Calculated properties

crystal; space group; case; method; remark; result; observed
ilmenite-type magnesium metagermanate; -; -; G0W0 with the Bethe-Salpeter equation (from r2SCAN); estimated for the indirect exciton, with the direct one at 6.74 eV; calculated optical gap by G0W0 and the Bethe-Salpeter equation 6.61 eV; MgGeO3 (Pbca): optical gap = 5.68 eV (polycrystal, 295 K, diffuse reflectance)
ordered Hg0.25Zn0.75S; P-43m, no. 215; -; DD-r2SCANH with spin-orbit coupling; -; calculated band gap 2.8 eV; -
tetragonal cupric chromite; I41/amd, no. 141; -; r2SCAN+U; -; volume 10 Å³/atom; volume = 10.13 Å³/atom (295 K, diffraction)
Mg6LaGe2; P-3m1, no. 164; (01-13) slab; r²SCAN; -; adsorption energy of whole H2 in r2SCAN -0.11 eV; -
HfGe2O6; P42/mnm, no. 136; -; r2SCAN+rVV10; -; volume 10 Å³/atom; -
diamond-cubic Ge; Fd-3m; -; HSE06; -; calculated band gap 0.7 eV; -
Sr6Si2O; P21/c; interstitial Zn; r2SCAN, against HSE06's band edges; -; defect's acceptor level, above the valence-band top 0.10 eV; -
NpLi4O5; I4/m, no. 87; -; r2SCAN+U; -; calculated band gap 2.8 eV; -
PdNiP; P-62m, no. 189; compare: mixture; BEEF-vdW; -; "formation energy in BEEF-vdW -0.418 eV per atom; spread of the formation energy over BEEF-vdW's ensemble 0.135 eV per atom; spread of the energy above the mixture of its competing phases 53 meV per atom; share of the ensemble in which it lies below the mixture of its competing phases 29 %"; -
double perovskite EuSr2SbO6; -; -; r²SCAN; -; "density 6.27 g/cm³; energy above competing phases -38 meV/atom; cohesive energy 5.27 eV/atom"; EuSr2SbO6 (tetragonal): density = 6.3 g/cm³
Sr3Ge2O7; I4/mmm, no. 139; -; derived from HSE06, and from the study of self-trapping (r2SCAN+rVV10, with the carrier's self-interaction removed), with any spin-orbit correction; -; calculated band gap, with any spin-orbit shift, less the depth of the self-trapped hole's level 2.06 eV; -
ScSi; Pnma; (110) surface; r²SCAN; -; work function 3.8 eV; -